Computed values

According to r²SCAN+U, hexagonal Ca10V6O25 (calcium vanadium oxide) (space group No. 174) has an average volume per atom of 14.3 Å^3/atom.
According to r²SCAN, cubic Fe7Si (iron silicide) (space group No. 200) has an E_form of -0.05 eV per atom.
At the r²SCAN level, monoclinic Al3F11 (aluminum fluoride) (space group No. 15) shows a calculated bandgap energy of 4.46 eV.
According to r²SCAN, cubic K3LuF6 (potassium lutetium fluoride) (space group No. 206) has an E_form of -3.54 eV per atom.
At the HSE06 level, monoclinic K2 S2 Se1 Ti1 (space group No. 15) shows a calculated bandgap energy of 2.08 eV.
When O5 Se1 U1 (P21/m) is measured, the volume is 15.22 Å³/atom (diffraction). According to r²SCAN+D4, monoclinic O5 Se1 U1 (space group No. 11) has an average volume per atom of 15.1 Å^3/atom.
According to HSE06, BaZn3(NH2)3F5 (space group P1) has a calculated bandgap energy of 4.79 eV.
According to r²SCAN, the (02-1) face of triclinic Mg2Hf5O12 (magnesium hafnium oxide) (space group No. 1) has an E_surf of 1.18 J m⁻².
According to r²SCAN+rVV10, the (010) face of orthorhombic Na2S·5H2O (space group No. 63) has an E_surf of 0.44 J m⁻².
At the r²SCAN level, hexagonal Mo2Tc2C3 (molybdenum technetium carbide) (space group No. 187) shows a volumetric mass density of 9.35 g cm⁻³, an energy relative to competing phases of 13 meV per atom, an atomization energy per atom of 6.77 eV per atom and a density of states at the Fermi energy of 0.25 per eV per atom.
According to r²SCAN, tetragonal BiCuBr4 (bismuth copper bromide) (space group No. 88) has an E_form of -0.62 eV per atom.
According to the study of doping limits (r²SCAN, against HSE06's band edges), monoclinic Cu1 In1 O6 Si2 (space group No. 15) has an E_CBM − E_pin for n-type doping of 2.07 eV.